Simulation summary

Cl4 La3 Nd1 Te4 [Pmm2] by DFT-HSE06 -> net magnetization 0.2 Bohr magnetons per atom
Cr1 F6 Tl1 [R-3], ε_biax = +1.5% in the (0001) plane, all other strains zero by DFT-PBEsol -> net magnetization 0.4 Bohr magnetons per atom
L12 Fe3Pt [Pm-3m], +1% biaxial strain in the (111) plane, other dimensions held by LAK -> net magnetization 2.4 Bohr magnetons per atom; vs experiment: unstrained Fe3Pt (Cu3Au (L1_2) type, ordered, Pm-3m): saturation moment per atom = 2.2 μB (extrapolated to 0 K, magnetization)
Co1 Ge2 Pd3 [P3m1] by DFT-r2SCAN -> net magnetization 0.2 Bohr magnetons per atom
Au1 Cu1 Fe2 O4 [P-6m2] by SCAN+rVV10 -> net magnetization 1.2 Bohr magnetons per atom
Ba1 Mn1 O6 Sb1 Sr1 [F-43m] by mBEEF -> net magnetization 0.4 Bohr magnetons per atom
Co4 Ir1 Zr1 [F-43m] by DFT-HSE06 -> net magnetization 1.4 Bohr magnetons per atom
As1 Np1 S1 [P4/nmm], ε_biax = +1.5% in the (001) plane, all other strains zero by HISS (remark: doubtful: the k-mesh, or the interpolation on it, may be too coarse) -> net magnetization 1.2 Bohr magnetons per atom
CrAl4 [I4/m] by DFT-HSE06 -> net magnetization 0.1 Bohr magnetons per atom
α-O, C2/m symmetry prior to optimization by rVV10+SOC -> net magnetization 1.0 Bohr magnetons per atom
Cr1 N4 Sc3 [P2/c], at the lattice parameters of Sc3MoN4 by DFT-PBEsol -> net magnetization 0.3 Bohr magnetons per atom
Br1 Cs2 F6 Fe1 [I4/mmm], AFM, alternating (001) planes by LDA+U -> net magnetization 0.0 Bohr magnetons per atom
F2 Mn2 O1 Se2 Sr2 [I4/mmm], AFM, alternating (101) planes by DFT-HSE06 -> net magnetization 0.0 Bohr magnetons per atom
Co2 Mg1 Ta1 [Fm-3m], at the lattice parameters of MgTaRu2 by DFT-PBEsol -> net magnetization 0.3 Bohr magnetons per atom
Ni1 O2 Sr1 [Cmcm], at the lattice parameters of SrZnO2 by DFT-r2SCAN -> net magnetization 0.5 Bohr magnetons per atom
CmSe2 [Fm-3m] by DFT-HSE06 -> net magnetization 2.0 Bohr magnetons per atom
cubic CsFeO2 by LDA (VWN) (remark: not the ground state) -> net magnetization 0.9 Bohr magnetons per atom
In1 Mn2 P1 Pd4 [R-3m] by DFT-r2SCAN -> net magnetization 1.1 Bohr magnetons per atom
Co1 Cu1 Ni1 [P3m1], pressure: 4 GPa by DFT (LDA) -> net magnetization 0.7 Bohr magnetons per atom
Ba3 Fe2 O9 Sr1 [P-3m1] by TM -> net magnetization 0.0 Bohr magnetons per atom
Fe1 Mn3 Pt4 [P2/m] by GAM -> net magnetization 2.1 Bohr magnetons per atom
Ni1 P2 U1 [P4/nmm], ε_biax = +1.5% in the (001) plane, all other strains zero by DFT-PBEsol -> net magnetization 0.3 Bohr magnetons per atom
Ni3In [P63/mmc], +4.5% biaxial strain in the (0001) plane, other dimensions held by DFT-HSE06 -> net magnetization 0.5 Bohr magnetons per atom
Pt1 S6 Ti1 V1 [Cm], ε_biax = -3% in the (010) plane, all other strains zero by HSE06+D3(BJ) -> net magnetization 0.1 Bohr magnetons per atom
K2NiF4-type Rb2NiF4, magnetic configuration: parallel by DFT-PBEsol -> net magnetization 0.3 Bohr magnetons per atom
MnFe4Ni3 [Pmm2] by DFT-r2SCAN -> net magnetization 2.0 Bohr magnetons per atom
Fe6 Ni1 Pt5 [Immm], -1% (100) biaxial strain by DFT-PBEsol -> net magnetization 1.6 Bohr magnetons per atom
Co5 Mn1 Tl6 [Cmmm], +2% (001) biaxial strain by DFT-r2SCAN -> net magnetization 0.9 Bohr magnetons per atom
FeCo3Si2 [C2/m] by DFT-r2SCAN -> net magnetization 1.0 Bohr magnetons per atom
Mn3 Ni5 [Cmmm], +1% [010] uniaxial strain by DFT-PBEsol -> net magnetization 1.6 Bohr magnetons per atom
Pt3 V1 [P6_3/mmc] by r2SCAN+rVV10 -> net magnetization 0.3 Bohr magnetons per atom; vs experiment: Pt3 V1 (Pm-3m): saturation moment per atom = 0.025 μB (4.2 K, high-field magnetization to 150 kOe)
Fe1 Ge1 Na2 S4 [C2], uud spin arrangement by DFT (LDA) -> net magnetization 0.2 Bohr magnetons per atom